Calculations on GaBPAs (space group R3m, #160) with DFT-PBEsol yield a single-crystal elastic constant C13 of 43.78 GPa, a single-crystal elastic constant C33 of 248.3 GPa, a single-crystal elastic constant C44 of 65.87 GPa, a ν_VRH of 0.209, a Vickers hardness (empirical model) of 11.21 GPa and a longitudinal sound speed in the polycrystalline material of 6.612 km s⁻¹.

Calculations on Hf4InC2Bi (space group P-6m2, #187) with r²SCAN+rVV10 yield a computed bandgap of 0.00 eV.

With DFT-r2SCAN, we obtain for CsICl6 (space group R-3, #148) (-1.5% biaxial strain parallel to (0001)) a cell volume per atom of 30.5 Å³ per atom.

With DFT-r2SCAN, we obtain for AuCuAs2O2Se2 (space group P-4m2, #115) a ρ_calc of 7.989 g/cm^3, a mean NN distance of 2.388 Å, a lattice parameter a of 3.675 Å, a c-axis length of 9.240 Å and an average nearest-neighbor distance at the 4-coordinate As site of 2.137 Å.

Calculations on VPt2S2Se4 (space group P-3m1, #164) (FM) with r²SCAN+D3(BJ) yield a formation energy per atom of -0.60 eV/atom.

Calculations on CsRbCa2P2 (space group P4mm) with vdW-DF3-opt1 yield a computed minimum direct band gap of 1.684 eV.

Calculations on RhCoZnAl (space group F-43m) with DFT-HSE06 yield an electronic density of states near the Fermi level (within about 0.2 eV) of 0.238 states/eV per atom and a Fermi-surface average of v_F of 9.267 10⁵ m/s.

With MACE-MPA-0 (machine-learned potential), we obtain for MnRuSi2 (space group P21) a formation energy per atom of -0.60 eV/atom.

With DFT-PBEsol, we obtain for TlHBr2 (space group I4/mcm, #140) (strained +1.5% in shear between [110] and [001]) an orientationally averaged effective hole mass (harmonic average) of 0.514 m0, a ΔE vs. the undeformed cell of 0.130 meV per atom and a stress in shear of 0.104 GPa.

Calculations on Ti2MoRh (space group Pm-3m) with MACE-MPA-0 (machine-learned potential) yield a formation energy per atom of -0.53 eV/atom.

Calculations on AlGa2 (space group I4/mmm, #139) (constrained to the InGa2 lattice) with PET-OMat-S (machine-learned potential) yield a single-crystal elastic constant C11 of 30.86 GPa, a single-crystal elastic constant C12 of 27.13 GPa, a single-crystal elastic constant C13 of 13.73 GPa, a single-crystal elastic constant C33 of 27.05 GPa and a single-crystal elastic constant C44 of -63.28 GPa.

Calculations on Bi2GeTe4 (space group I-4m2, #119) with DFT-r2SCAN yield a computed bandgap of 0.00 eV. In experiments on Bi2GeTe4 (R-3m), the band gap is 0.18 eV.

Calculations on Hg3Zn4S3Te4 (space group R3m, #160) with PET-OMat-S (machine-learned potential) yield a lowest q = 0 optical phonon frequency ν_opt (minus sign if imaginary) of 17.00 cm-1.

With DFT-PBEsol, we obtain for BaMgPb (space group P4/nmm, #129) a computed bandgap of 0.00 eV.

Calculations on Ti3S3Se2Te (space group P3m1, #156) with rev-vdW-DF2 yield an electronic density of states near the Fermi level (within about 0.2 eV) of 0.704 states/eV per atom.

Calculations on Hf2Nb3MoN6 (space group Amm2, #38) (-1% biaxial strain parallel to (001)) with DFT-r2SCAN yield an electronic density of states near the Fermi level (within about 0.4 eV) of 0.328 states/eV per atom, a ΔE vs. the undeformed cell of 4.575 meV per atom and a ⟨σ_∥⟩ (tension positive) of -6.721 GPa.

Calculations on Mg2Hg3S4Se (space group Imm2, #44) with DFT-PBEsol yield an electron effective mass m* of 0.09 m0.

With r²SCAN+D4, we obtain for LiH3O2 (space group C2/m, #12) (+1.5% equibiaxial strain in (001), other strain components zero) (remark: doubtful) an orientationally averaged effective hole mass (harmonic average) of 3.601 m0.

Calculations on C7H5NO5 (space group P-1) (-0.75% biaxial strain in the (001) plane) with HSE06+D3 yield a cell volume per atom of 9.8 Å³ per atom. Experiment gives unstrained C7H5NO5 (P-1) a volume of 10.21 Å³/atom (298 K, diffraction).

Calculations on KHTeO3 (space group P-1, #2) with DFT-PBEsol yield a cell volume per atom of 16.0 Å³ per atom.

With rVV10, we obtain for carbon dioxide (CO2) (space group Cmce, #64) a VRH shear modulus G of 4.77 GPa, a Young's modulus (Voigt–Reuss–Hill average) of 12.39 GPa and a ν_VRH of 0.298. In experiments on CO2 (Pa-3), the Poisson's ratio is 0.26 (80 K). In experiments on CO2 (solid, Pa-3), the Young's modulus is 13.12 GPa (80 K).

Calculations on Zr3TaSe8 (space group P2/m) with rev-vdW-DF2 yield an electronic density of states near the Fermi level (within about 0.4 eV) of 0.311 states/eV per atom.

Calculations on CsNiO2 (space group Cmcm, #63) (FM) with SCAN0 yield a net magnetic moment μ of 0.25 μ_B/atom.

Calculations on SnSbF5 (space group P1, #1) (constrained to the GeSbF5 lattice) with DFT-HSE06 yield a computed bandgap of 5.08 eV.